Computed values

Task: estimate the r2SCAN+D3(BJ) result for NaCdSb (Pnma).
Answer: average volume per atom 26.2 A^3/atom

Task: estimate the DFT-PBEsol result for CaSnO$_2$ (P4mm).
Answer: average volume per atom 17.5 A^3/atom

Q: What does PET-MAD-S 1.6 (machine-learned potential) give for CdS (P63mc) (at 3 GPa)?
A: The average volume per atom is 24.2 A^3/atom.
Experimentally, CdS (F-43m) at ambient pressure has a volume of 24.81 Å³/atom (diffraction).

Task: estimate the MEAM (force field) result for titanium nitride (+1.5% [110] uniaxial strain).
Answer: average volume per atom 9.6 A^3/atom
In the lab, unstrained TiN (Fm-3m) shows a volume of 9.49 Å³/atom (diffraction).

Task: estimate the DFT-PBE result for Sr2TiRuO6 (I4/m).
Answer: average volume per atom 12.3 A^3/atom

Q: What does DFT-PBEsol give for Sr$_2$HfMnO$_6$ (P4/mmm) (+4.5% [100] uniaxial strain) (remark: not the ground state)?
A: The average volume per atom is 12.8 A^3/atom.

Q: What does PBE+D3(BJ) give for aluminum oxychloride (Pmmn)?
A: The average volume per atom is 14.9 A^3/atom.
Experimentally, it has a volume of 16.71 Å³/atom (diffraction).

Task: estimate the PET-OMAD-S (machine-learned potential) result for β-Ge3N4 (P63/m) (+3% biaxial strain in the (0001) plane).
Answer: average volume per atom 13.0 A^3/atom

Q: What does DFT-PBEsol give for GeSi$_2$N$_4$ (Pm) (-0.8% [001] uniaxial strain)?
A: The average volume per atom is 11.0 A^3/atom.

Q: What does rev-vdW-DF2 give for Ti$_4$STe$_7$ (Pm)?
A: The average volume per atom is 26.0 A^3/atom.

Q: What does SevenNet-0 (machine-learned potential) give for MnP-type nickel monosilicide (Pnma) (+0.5% [010] uniaxial strain)?
A: The average volume per atom is 12.2 A^3/atom.
Measurements on unstrained NiSi (Pnma) find a volume of 12.10 Å³/atom (diffraction).

Task: estimate the DFT-PBEsol result for NiAs (Cmc21).
Answer: average volume per atom 13.9 A^3/atom
In experiments on NiAs (Cmc21), the volume is 14.27 Å³/atom (diffraction).

Q: What does PET-OMat-S (machine-learned potential) give for Ni4GeSi (Pmc21) (-1.6% biaxial strain in the (100) plane)?
A: The average volume per atom is 11.2 A^3/atom.

Task: estimate the DFT-PBEsol result for Hf$_2$P (P$\bar{6}$2m) ((0001) in-plane biaxial strain of +1.5%).
Answer: average volume per atom 17.6 A^3/atom

Task: estimate the optB88-vdW+U result for Ni$_3$N$_4$ (Fd$\bar{3}$m).
Answer: average volume per atom 8.6 A^3/atom

Q: What does DFT-PBEsol give for rutile niobium dioxide (P4$_2$/mnm) (P = 9 GPa)?
A: The average volume per atom is 11.3 A^3/atom.
Experimentally, NbO2 (I41/a) at ambient pressure has a volume of 11.71 Å³/atom (diffraction).

Q: What does DFT (LDA) give for WMoSe$_4$ (P2$_1$/m) (-1.2% [100] uniaxial strain)?
A: The average volume per atom is 20.0 A^3/atom.

Q: What does DFT-PBEsol give for GaAl5N6 (R3)?
A: The average volume per atom is 10.8 A^3/atom.

Q: What does MACE-MPA-0+D3(BJ) (machine-learned potential) give for LiBiBr$_4$ (C2/m)?
A: The average volume per atom is 29.9 A^3/atom.

Task: estimate the DFT-PBEsol result for Hg$_4$Se$_3$S (P$\bar{4}$3m) ((001) in-plane biaxial strain of -1.2%).
Answer: average volume per atom 27.9 A^3/atom

Task: estimate the DFT-PBE result for Sn$_2$GeSeTe$_2$ (P3m1).
Answer: average volume per atom 29.9 A^3/atom

Q: What does DFT-r2SCAN give for barium iron tantalate (P4/mmm) (remark: not the ground state)?
A: The average volume per atom is 13.5 A^3/atom.

Q: What does DFT (LDA) give for MgZnO$_2$ (P3m1)?
A: The average volume per atom is 11.5 A^3/atom.

Q: What does PET-OMat-S (machine-learned potential) give for Nb$_3$Mo$_3$Al$_2$ (R32) ((0001) in-plane biaxial strain of +1%)?
A: The average volume per atom is 16.7 A^3/atom.